Computed values

cubic columbium (Nb) (Im$\bar{3}$m, cubic) | PBE | a-axis lattice constant: 3.313 Å | mass density: 8.484 g/cm^3 | mean nearest-neighbor separation: 2.869 Å; vs measured: a = 3.294 Å (bcc, 293 K, X-ray diffraction), density = 8.57 g/cm³ (cubic, 298 K)
trigonal InGaAlN$_3$ (P3m1, trigonal) | HSE06 | computed energy gap: 1.97 eV
orthorhombic PbGeSSe (Pmc2$_1$, orthorhombic) | PBEsol | mass density: 6.912 g/cm^3 | mean nearest-neighbor separation: 2.532 Å | a-axis lattice constant: 4.018 Å | b: 4.166 Å | lattice parameter c: 11.22 Å | Pb-site bond length averaged over the 3 nearest neighbours: 2.885 Å
tetragonal hafnium zirconate (HfZrO$_4$) (P$\bar{4}$m2, tetragonal) | GW (G0W0@LDA) | computed energy gap: 6.03 eV
cubic indium trifluoride (InF$_3$) (Pm$\bar{3}$m, cubic) | SCAN | volume: 17.7 A^3/atom; vs measured: InF3 (R-3c): volume = 15.19 Å³/atom (diffraction)
wurtzite magnesium telluride | PET-OMAD-S+D3(BJ) (machine-learned potential) | lowest q = 0 optical phonon frequency ν$_{opt}$ (minus sign if imaginary): 26.26 1/cm
monoclinic LiVF$_5$ (C2/c, monoclinic), in the ferromagnetic phase | r2SCAN | magnetization M: 0.14 μB/atom
tetragonal hafnium(IV) oxide (HfO$_2$) (I4$_1$/amd, tetragonal), using the TiO$_2$ cell parameters | PBE (remark: without LO-TO splitting) | top zone-centre optical mode: 862 1/cm; vs measured: unstrained HfO2 (monoclinic, P21/c): highest zone-centre phonon = 774 cm⁻¹ (highest Raman-active mode, Raman spectroscopy)